Formula; Symmetry; Case; Functional; Remark; Result; lab value
Hf2Sn2SSe7; P3m1; -; r²SCAN+rVV10; -; theoretical minimum direct energy gap 1.178 eV; -
Ag2FeSe2O6; R-3m; -; r2SCAN; not the ground state; minimum optical phonon frequency ω_min at the Γ point (imaginary modes negative) -79.47 cm^-1; -
Hf2WS5Te; P3m1; -; HSE06; -; theoretical band gap 0.00 eV; -
Nb2GaC MAX phase; P6_3/mmc; uniaxial strain ε = +1% along [0001]; PBEsol; -; theoretical band gap 0.00 eV; -
Ti2VMo2; R-3m; at 4 GPa; PBEsol; -; theoretical band gap 0.00 eV; -
LaNiO2; P4/mmm; at 10 GPa; r2SCAN; -; "a 3.884 Å; lattice parameter c 3.291 Å; volumetric mass density 7.679 g/cm^3; average nearest-neighbor distance 2.093 Å; minimum distance from La to its nearest neighbors 2.545 Å; maximum distance from La to its first-shell neighbors 2.545 Å"; LaNiO2 (infinite-layer tetragonal, P4/mmm) at ambient pressure: a = 3.958, c = 3.363 Å (300 K, powder XRD)
CoNi4Al5; P3m1; -; PBEsol+SOC; -; "D(E) averaged from about 0.2 eV below to about 0.2 eV above EF 0.697 states/eV per atom; largest on-site spin moment 1.068 Bohr magnetons; maximum on-site orbital magnetic moment (absolute value) 0.067 Bohr magnetons"; -
RbZnSeH; R-3m; -; HSE06; -; "volumetric mass density 4.063 g/cm^3; average nearest-neighbor distance 2.225 Å; a 4.152 Å; lattice parameter c 37.90 Å; average distance from the Rb site to its 6 nearest neighbors 3.096 Å"; -
V3NbAl2N2; P3m1; (11-20) in-plane biaxial strain of +3%; PET-OMat-S (machine-learned potential); -; volume per atom 13.0 A^3/atom; -
Ir2Co3Rh; Pmm2; -; MACE-MPA-0 (machine-learned potential); -; minimum optical phonon frequency ω_min at the Γ point (imaginary modes negative) 83.43 cm^-1; -
BaSrLi2Sb2; P-3m1; -; r2SCAN; -; "volumetric mass density 4.439 g/cm^3; average nearest-neighbor distance 3.053 Å; a 4.868 Å; lattice parameter c 8.793 Å; average distance from the Li site to its 3 nearest neighbors 2.813 Å"; -
KCaHf2O6; Cmmm; -; PBEsol; -; E_f -3.00 eV/atom; -
KMoOsO6; P312; -; HSE06; -; largest on-site spin moment 2.159 Bohr magnetons; -
Hg2Mg4S3Se3; P3m1; -; MACE-MPA-0+D3(BJ) (machine-learned potential); without LO-TO splitting; highest optical phonon frequency at Γ 370 cm^-1; -
C10H8BrN3O2; P2_1/m; (001) in-plane biaxial strain of -1%; PET-OMAD-S+D3(BJ) (machine-learned potential); -; volume per atom 10.1 A^3/atom; unstrained C10H8BrN3O2 (P21/m): volume = 11.20 Å³/atom (250 K, diffraction)
Ti3W2Rh; I4/mmm; I4/mmm ordering, 67% unlike pairs; r2SCAN; -; E_f -0.26 eV/atom; -